## Pd2AlCu (Pmma), 4 + 4 superlattice
SG4 results
volume: 13.5 Å³ per atom

## LaPt4 (I4/mmm)
DFT-PBEsol results
volume: 18.6 Å³ per atom

## Ga7MgCaSr (P-4m2), 2 + 2 superlattice
PET-OMat-S (machine-learned potential) results
volume: 21.7 Å³ per atom

## SnInAu2 (P-6m2), 3 + 3 superlattice
DFT-HSE06 results
volume: 22.7 Å³ per atom

## MgCaRb2Sb2 (P-4m2)
DFT-r2SCAN results
volume: 37.5 Å³ per atom

## PtSiGe (P4/mmm), 2 + 2 superlattice
DFT-r2SCAN results
volume: 17.1 Å³ per atom

## SnPb5S6 (P4/mmm)
r2SCAN+rVV10+SOC results
volume: 25.7 Å³ per atom

## Pt3Pd3Ta2Mg4 (Pmma), 2 + 2 superlattice
PET-MAD-S 1.6 (machine-learned potential) results
volume: 15.8 Å³ per atom

## B2 RhAl (Pm-3m)
DFT-r2SCAN results
volume: 13.2 Å³ per atom

## NiCoMn6 (P-6m2), 1 + 1 superlattice
DFT-PBEsol results
volume: 10.2 Å³ per atom

## GaAlRh2 (R-3m), 2 + 2 superlattice
DFT-r2SCAN results
volume: 13.4 Å³ per atom

## PdIrHf2Si2 (Pmc21), 1 + 1 superlattice
PET-OMAD-S (machine-learned potential) results
volume: 15.6 Å³ per atom

## MnRuAs2P2 (P2), 2 + 2 superlattice
DFT-r2SCAN results
volume: 15.8 Å³ per atom

## Nb2Ta2Co6AgIr (R3m), 1 + 1 superlattice
DFT-r2SCAN results
volume: 13.5 Å³ per atom

## rock-salt MgSe
AM05 results
volume: 20.7 Å³ per atom

## Fe7ZrHf (C2/m), 2 + 2 superlattice
DFT-PBEsol results
volume: 13.1 Å³ per atom

## RhSbS (P213)
DFT-PBEsol results
volume: 18.1 Å³ per atom

## A15 IrV3
DFT-PBEsol results
volume: 13.2 Å³ per atom
lab value: volume = 13.70 Å³/atom (diffraction)

## U2SOTe2 (P21/m), 2 + 2 superlattice
SevenNet-l3i5 (machine-learned potential) results
volume: 23.8 Å³ per atom

## SbNbO4 (Cmc21)
DFT-PBEsol results
volume: 13.7 Å³ per atom
lab value: SbNbO4 (Pna21): volume = 13.47 Å³/atom (diffraction)

## La2Au8InAg (P-4m2), 2 + 2 superlattice
DFT-PBEsol results
volume: 20.2 Å³ per atom

## W2FeMnP4 (P-6m2), 2 + 2 superlattice
DFT-PBEsol results
volume: 13.0 Å³ per atom

## CdMgTe2 (P-3m1), 1 + 1 superlattice
DFT (LDA) results
volume: 25.8 Å³ per atom

## Au3GaSe4 (I-42m)
DFT-r2SCAN results
volume: 24.9 Å³ per atom